Calculated properties

1. potassium lutetium diphosphate (KLuP₂O₇) [No. 14]: r2SCAN (remark: without LO-TO splitting) highest zone-center phonon 1224 cm-1
2. magnesium selenide (MgSe) [No. 160]: r²SCAN and r²SCAN+rVV10 refractive indices for light polarised (across c) 2.054, refractive indices for light polarised (along c) 2.070 [lab value: MgSe (rock salt, Fm-3m): refractive index 2.44 (at 589 nm)]
3. KPt2Se3 [R-3m], at 300 K: r²SCAN+rVV10 median speed (heat carriers along the best direction) 1.4 km/s, median lifetime (heat carriers along the best direction) 34 ps
4. LiUO2(BO3) [P21/c], at 600 K: r2SCAN lattice thermal conductivity 1.7 W/(m K), isotopically pure lattice thermal conductivity 1.7 W/(m K), lattice thermal conductivity in 100 nm grains 1.4 W/(m K), lattice thermal diffusivity 0.58 mm²/s, isochoric heat capacity 2.88 MJ/(m³ K), heat capacity weighted anharmonic linewidth percent of frequency 6.8
5. YSc₂N₃ [No. 71], at 600 K: r2SCAN cubic forces at classical thermal displacements percent of harmonic 15, four phonon percent of heat carrying phonons scattering 17, tunnelling percent of conductivity 12
6. β-stannous tungstate: r2SCAN volume 16.6 Å³/atom [lab value: SnWO4 (Pnna): volume 13.65 Å³/atom (diffraction)]
7. ilmenite-type MnSnO3 [R-3]: r²SCAN+U rms displacement at 298 K (Mn, c) 0.083 Å, rms displacement at 298 K (Mn, perpendicular to c) 0.079 Å, rms displacement at 298 K (Sn, c) 0.070 Å, rms displacement at 298 K (Sn, perpendicular to c) 0.059 Å, rms displacement at 298 K (O, c) 0.084 Å, rms displacement at 298 K (O, perpendicular to c) 0.076 Å
8. Na2Er2B2TeO10 [P21/c]: r2SCAN rms displacement at 298 K (B, a) 0.069 Å, rms displacement at 298 K (B, b) 0.078 Å, rms displacement at 298 K (B, c) 0.079 Å, rms displacement at 298 K (Te, a) 0.066 Å, rms displacement at 298 K (Te, b) 0.056 Å, rms displacement at 298 K (Te, c) 0.056 Å
9. orthorhombic lanthanum rhodate: r2SCAN electronic permittivity 9.74, ionic permittivity 11.3, refractive index 3.12, birefringence 0.101, reflectance below the gap 0.265, electronic polarisability 11.1 Å³ per formula unit
10. ZnPd2PtO6 [Cmmm], electrons: r²SCAN + spin-orbit coupling (remark: The undoped crystal's own electrons and holes change the coefficient by 10 μV/K or more up to 10²⁰ per cm³ at 300 K, up to 10²¹ at 600 K and up to 10²¹ at 900 K, and the second set's often at heavier doping and lower temperature too. Those values, of which some even have their sign reversed, hang on the overlap, and on giving electrons and holes the same relaxation time. r2SCAN can close a real gap. HSE06 gives these bands a gap of 0.11 eV) highest power factor over relaxation time (300 K) 12 ×10¹⁰ W/(m K² s), highest power factor over relaxation time (600 K) 16 ×10¹⁰ W/(m K² s), highest power factor over relaxation time (900 K) 3.1 ×10¹⁰ W/(m K² s)
11. Sr₃TeSe₂ [No. 71], electron transport: HSE06 + spin-orbit coupling Seebeck coefficient at 600 K (doping 1e+18 per cm³) -573 μV/K, Seebeck coefficient at 600 K (doping 1e+19 per cm³) -376 μV/K, Seebeck coefficient at 600 K (doping 1e+20 per cm³) -188 μV/K, Seebeck coefficient at 600 K (doping 1e+21 per cm³) -56 μV/K
12. Pd₂As [No. 36]: r²SCAN + spin-orbit coupling (remark: The undoped crystal's own electrons and holes change the coefficient by 10 μV/K or more up to 10²¹ per cm³ at 300 K, up to 10²¹ at 600 K and up to 10²¹ at 900 K, and the second set's often at heavier doping and lower temperature too. Those values, of which some even have their sign reversed, hang on the overlap, and on giving electrons and holes the same relaxation time. r2SCAN can close a real gap. HSE06 gives these bands no gap) undoped conductivity over relaxation time (300 K) 160 ×10¹⁸ per Ω m s, undoped conductivity over relaxation time (600 K) 170 ×10¹⁸ per Ω m s, undoped conductivity over relaxation time (900 K) 170 ×10¹⁸ per Ω m s